DFT-PBEsol predicts that BeZn2 (space group I4/mmm) (remark: without LO-TO splitting) has a highest Γ-point phonon frequency of 381 cm-1. PET-OMAD-S (machine-learned potential) gives Ti2GaN (space group R-3m) (at 10 GPa) (remark: without LO-TO splitting) a highest Γ-point phonon frequency of 655 cm-1. revPBE0 predicts that LaAgO3 (space group Ama2) (lattice fixed to that of LaCuO3) (remark: without LO-TO splitting) has a highest Γ-point phonon frequency of 686 cm-1. GFN1-xTB (tight binding) predicts that AuCu7 (space group Fm-3m) (remark: without LO-TO splitting) has a highest Γ-point phonon frequency of 158 cm-1. DFT-HSE06 predicts that Ta2Li (space group P21/m) (remark: without LO-TO splitting) has a highest Γ-point phonon frequency of 387 cm-1. DFT-PBEsol predicts that YSc6GaN8 (space group Cmmm) (remark: without LO-TO splitting) has a highest Γ-point phonon frequency of 634 cm-1. PET-OMat-S (machine-learned potential) predicts that CaHfIrAl (space group F-43m) (remark: without LO-TO splitting) has a highest Γ-point phonon frequency of 301 cm-1. DFT-HSE06 predicts that MgY3O (space group Pm-3m) (remark: without LO-TO splitting) has a highest Γ-point phonon frequency of 352 cm-1. DFT-HSE06 predicts that SrIn4 (space group I4/mmm) (on the lattice of KIn4) (remark: without LO-TO splitting) has a highest Γ-point phonon frequency of 153 cm-1. DFT-PBEsol gives B3As2Sb (space group P3m1) (remark: without LO-TO splitting) a highest Γ-point phonon frequency of 694 cm-1. rVV10 gives gamma′-GaSe (remark: without LO-TO splitting) a highest Γ-point phonon frequency of 288 cm-1. In the lab, GaSe (R-3m) shows a highest zone-centre phonon of 308 cm⁻¹ (film, 75 nm, Raman). DFT-PBEsol predicts that Ga2Al2As3Sb (space group C2) (under biaxial strain of -1% in the (001) plane) (remark: without LO-TO splitting) has a highest Γ-point phonon frequency of 354 cm-1. MACE-MPA-0+D3(BJ) (machine-learned potential) predicts that Zn5S2SeTe2 (space group R3m) (remark: without LO-TO splitting) has a highest Γ-point phonon frequency of 313 cm-1. DFT-r2SCAN predicts that InFeB2O6 (space group R-3) (+2% axial strain along [11-20] at fixed cross-section) (remark: not the ground state; without LO-TO splitting) has a highest Γ-point phonon frequency of 1211 cm-1. optPBE-vdW gives NaAuICl (space group R3m) (remark: without LO-TO splitting) a highest Γ-point phonon frequency of 283 cm-1. DFT-PBEsol gives LiScS2 (space group I41/amd) (remark: without LO-TO splitting) a highest Γ-point phonon frequency of 302 cm-1. MACE-MPA-0 (machine-learned potential) gives TaZrMo4 (space group F-43m) (remark: without LO-TO splitting) a highest Γ-point phonon frequency of 235 cm-1. SOGGA predicts that InGa4AlSb6 (space group P3m1) (uniaxial strain ε = -4.5% along [11-20]) (remark: without LO-TO splitting) has a highest Γ-point phonon frequency of 329 cm-1. DFT-PBEsol gives ScGeIO6 (space group P312) (remark: without LO-TO splitting) a highest Γ-point phonon frequency of 619 cm-1. DFT-PBEsol gives Ba2AgCuTe2F2 (space group P-4m2) (under 4 GPa) (remark: without LO-TO splitting) a highest Γ-point phonon frequency of 260 cm-1. DFT-PBEsol predicts that Zr2TiAu (space group P4/mmm) (under biaxial strain of -0.8% in the (100) plane) (remark: without LO-TO splitting) has a highest Γ-point phonon frequency of 250 cm-1. optB86b-vdW predicts that MoCl6 (space group P-31m) (at 2 GPa) (remark: without LO-TO splitting) has a highest Γ-point phonon frequency of 388 cm-1. DFT-r2SCAN gives Ag2CdPbSe2Te2 (space group Fmm2) (remark: without LO-TO splitting) a highest Γ-point phonon frequency of 165 cm-1. DFT-PBEsol predicts that Cu2ZnSnS4 (space group I-4) (+3% uniaxial strain along [001], other dimensions held) (remark: without LO-TO splitting) has a highest Γ-point phonon frequency of 325 cm-1. As measured, unstrained Cu2ZnSnS4 (I-4) has a highest zone-centre phonon of 352 cm⁻¹ (single crystal, polarised Raman scattering). DFT-HSE06 gives In4AsP3 (space group Pm-3m) (-1% uniaxial strain along [110]) (remark: without LO-TO splitting) a highest Γ-point phonon frequency of 260 cm-1. DFT-r2SCAN predicts that Al5PAsSb3 (space group Imm2) (remark: without LO-TO splitting) has a highest Γ-point phonon frequency of 395 cm-1. PET-OMat-S (machine-learned potential) gives Ag2In2Se3S (space group Pm) (remark: without LO-TO splitting) a highest Γ-point phonon frequency of 316 cm-1. DFT-PBEsol gives Zn6S5Te (space group Cm) (uniaxial strain ε = +2% along [010]) (remark: without LO-TO splitting) a highest Γ-point phonon frequency of 333 cm-1. DFT-PBEsol gives TiPtCuIn (space group F-43m) (lattice fixed to that of TiNiCuIn) (remark: without LO-TO splitting) a highest Γ-point phonon frequency of 246 cm-1. DFT-PBEsol gives MgZnIn (space group F-43m) (remark: without LO-TO splitting) a highest Γ-point phonon frequency of 207 cm-1. CHGNet 0.3.0 (machine-learned potential) gives InNbO4 (space group P2/c) (at 4 GPa) (remark: without LO-TO splitting) a highest Γ-point phonon frequency of 730 cm-1. Experimentally, InNbO4 (P2/c) at ambient pressure has a highest zone-centre phonon of 817 cm⁻¹ (powder, Raman spectroscopy). DFT-PBEsol predicts that GaAl4Sb5 (space group I-4) (remark: without LO-TO splitting) has a highest Γ-point phonon frequency of 310 cm-1.